Compound	Space group	System	Method	Remark	Result	experimental value
Ga3As3H2	-	freestanding sheet	HSE06@PBE	doubtful	electron affinity (EA) 2.56 eV	-
TiPtGe	F-43m, no. 216	at the lattice parameters of HfPtGe	GW (G₀W₀@PBE)	-	computed band gap 1.14 eV	-
SrAl2SnO6	P4/mmm, no. 123	-	GGA-PBE	-	formation energy -2.26 eV per atom	-
YbC6	P6_3/mmc, no. 194	-0.75% (0001) biaxial strain	GGA-PBEsol	-	length of lattice vector a 4.291 angstrom; lattice parameter c 8.774 angstrom; ρ 5.817 g/cc; average nearest-neighbor distance ⟨dNN⟩ 1.600 angstrom; min. Yb–1NN distance 2.619 angstrom; longest center-to-vertex distance in the Yb coordination polyhedron 2.619 angstrom	unstrained YbC6 (P63/mmc): a = 4.32, c = 9.207 Å (powder X-ray diffraction)
NbW3	P2/m, no. 10	-	SevenNet-0 (machine-learned potential)	without LO-TO splitting	highest phonon wavenumber at q = 0 (without LO–TO splitting) 190 cm^-1	-
GeSn4	R-3m, no. 166	uniaxially strained by +1.2% along [010]	GGA-PBEsol	-	DOS within ~0.2 eV of EF 0.083 states/eV per atom	-
CaF2	P42/mnm	-	GGA-PBEsol	-	formation energy -3.90 eV per atom	CaF2 (fluorite, Fm-3m): formation enthalpy = -1219.6 kJ/mol (298 K)
cristobalite-type BAsO4	I-4, no. 82	-	GGA-PBE	-	lowest zone-centre optic mode frequency (negative when imaginary) 198.1 cm^-1	-